{"compound": "ordered Mg0.25Zn0.75S0.5Se0.5", "space_group": "R3m", "system": "[0001] axis strained uniaxially by -0.5%", "method": "GW (G0W0@r2SCAN)", "calculated band gap E_g [eV]": 2.95}
{"compound": "NbVO5", "space_group": "Pmn21", "system": "+0.8% biaxial strain in the (001) plane", "method": "r²SCAN", "longest V–X distance (X = first-shell neighbor) [Å]": 1.746, "strain perpendicular to the (001) plane [%]": -0.647}
{"compound": "CaFe2Si2", "space_group": "Fmmm", "method": "r²SCAN", "density of states within about 0.4 eV of the Fermi energy [states/eV per atom]": 0.512, "spin polarisation of the electronic states near the Fermi level [%]": 11.71, "maximum local spin moment [μ_B]": 2.282}
{"compound": "In2SeCl4", "space_group": "I4/mmm", "method": "r²SCAN", "orientationally averaged effective hole mass (harmonic average) [m_0]": 0.492}
{"compound": "ordered Hf1.5Zr0.5CN", "space_group": "P4mm", "system": "in the Hf3TiC2N2 lattice", "method": "HSE12s", "density of states within about 0.2 eV of the Fermi energy [states/eV per atom]": 0.157}
{"compound": "BiSe2", "space_group": "P-1", "method": "r2SCAN50", "calculated band gap E_g [eV]": 2.77}
{"compound": "ordered In0.4Al0.6Sb", "space_group": "R3m", "method": "HSE06", "calculated band gap E_g [eV]": 1.23}
{"compound": "Ta5Pb", "space_group": "Cmmm", "method": "rVV10", "V/N [Å³ per atom]": 19.5}
{"compound": "L12 ZrRh3", "system": "+1.2% equibiaxial strain in (111)", "method": "LDA (VWN)", "density of states within about 0.2 eV of the Fermi energy [states/eV per atom]": 0.936, "average v_F [10⁵ m/s]": 4.175}
{"compound": "MnP-type PdSi", "space_group": "Pnma", "system": "-2% equibiaxial strain in (001)", "method": "PBEsol", "softest optical mode frequency at q = 0 (negative if unstable) [cm⁻¹]": 102.3}
{"compound": "Cs2PdF3Cl", "space_group": "Amm2", "method": "PBEsol", "remark": "without LO-TO splitting", "highest phonon wavenumber at q = 0 (without LO–TO splitting) [cm⁻¹]": 504}
{"compound": "ZrIn2Ga", "space_group": "I4/mmm", "method": "HSEsol", "density of states within about 0.2 eV of the Fermi energy [states/eV per atom]": 0.252, "average v_F [10⁵ m/s]": 8.537}
{"compound": "RuPdGaAl", "space_group": "F-43m", "method": "OFR2", "formation energy per atom [eV atom⁻¹]": -0.60}
{"compound": "YAuS2", "space_group": "R-3m", "method": "r²SCAN", "formation energy per atom [eV atom⁻¹]": -1.52}
{"compound": "MgTe", "space_group": "R-3m", "system": "[11-20] axis strained uniaxially by -1%", "method": "HSE06+D3", "V/N [Å³ per atom]": 32.8, "lab value": "unstrained MgTe (P63mc): volume = 32.42 Å³/atom (diffraction)"}
{"compound": "ordered Ta0.5Nb0.5W0.5Mo0.5", "space_group": "I4/mmm", "system": "-0.5% equibiaxial strain in (001)", "method": "HSE06", "V/N [Å³ per atom]": 16.5}
{"compound": "AgCuZnSiSe4", "space_group": "I-4", "method": "HSE06", "remark": "without LO-TO splitting", "highest phonon wavenumber at q = 0 (without LO–TO splitting) [cm⁻¹]": 415}
{"compound": "LaNi2Al3", "space_group": "P6/mmm", "method": "MACE-MPA-0 (machine-learned potential)", "V/N [Å³ per atom]": 17.1, "lab value": "LaNi2Al3 (Cmcm): volume = 17.06 Å³/atom (diffraction)"}
{"compound": "NiO", "space_group": "R-3m", "system": "-2.25% uniaxial strain along [11-20]", "method": "WC+U", "net magnetization [μB/atom]": 0.00}
{"compound": "BaAuSeF", "space_group": "P4/nmm", "method": "r²SCAN", "calculated band gap E_g [eV]": 0.78}
{"compound": "BaAuSn", "space_group": "P63/mmc", "method": "r2SCAN+rVV10", "V/N [Å³ per atom]": 31.6}
{"compound": "MgScIrCu", "space_group": "F-43m", "method": "r²SCAN", "V/N [Å³ per atom]": 15.9}
{"compound": "Ca2MgBiAs", "space_group": "Cmc21", "method": "HSE06", "calculated smallest direct gap [eV]": 1.488}
{"compound": "TiNbSnC", "space_group": "P-3m1", "method": "PBEsol", "remark": "without LO-TO splitting", "highest phonon wavenumber at q = 0 (without LO–TO splitting) [cm⁻¹]": 659}